How well do first-principles methods describe CrB-type MnB?

Net moment. Calculations give 0.878 μB/atom with SOGGA, 0.87 μB/atom with DFT (PBE), 0.815 μB/atom with DFT (PBEsol), 1.035 μB/atom with r2SCAN+rVV10, 0.89 μB/atom with revTPSS, 1.319 μB/atom with HSE06 hybrid DFT, 1.351 μB/atom with HISS, 0.807 μB/atom with optB88-vdW, 0.841 μB/atom with vdW-DF-cx, 0.874 μB/atom with PBEsol+SOC, 1.021 μB/atom with SCAN+rVV10, 0.81 μB/atom with DFT-LDA, 1.045 μB/atom with r2SCAN meta-GGA and 1.006 μB/atom with r2SCAN+SOC. Experiment gives 0.77 μB (saturation moment per atom, 10 K, vibrating-sample magnetometry).